Ni3Sn-type LaAl3 (P63/mmc): calculated and measured properties

Bulk modulus: calculated: DFT-PBEsol 68 GPa; DFT-r2SCAN 65 GPa | experiment: 63 GPa (high-pressure equation of state)
Lattice constant c: calculated: r²SCAN+D4 4.558 Å; DFT-HSE06 4.526 Å; DFT-PBEsol 4.599 Å; r²SCAN+rVV10 4.564 Å; DFT (LDA) 4.551 Å; PBE0 4.695 Å; r²SCANh 4.672 Å; MS2 4.578 Å; vdW-DF2 4.628 Å; DFT-PBE 4.601 Å; SCAN 4.573 Å; DFT-r2SCAN 4.574 Å; BEEF-vdW 4.599 Å; r²SCAN+D3 4.549 Å | experiment: 4.609 Å (hexagonal, Mg3Cd type)